| Compound | Symmetry | System | Method | Volume [Å³ per atom] | experiment |
|---|---|---|---|---|---|
| Rb2AgIrF6 | Fm-3m | - | PET-OMAD-S (machine-learned potential) | 16.6 | - |
| BaCaZn2Si2 | P-3m1 | - | AM05 | 23.0 | - |
| Y2ZnIn | I4/mmm | - | HSE06 | 24.9 | - |
| NaK2OCl | P4/mbm | - | LDA | 22.3 | - |
| Hf4Ta3WSi4 | I-42m | - | PBEsol | 17.2 | - |
| β″-MgAl3 | - | - | mBEEF | 17.1 | - |
| SnIn2S2Te2 | R3m | - | vdW-DF3-opt2 | 26.8 | - |
| C2HgN2S2 | C2/m | external pressure of 0.5 GPa | PET-OMAD-S+D3(BJ) (machine-learned potential) | 17.6 | C2HgN2S2 (C2/m) at ambient pressure: volume 20.12 Å³/atom (diffraction) |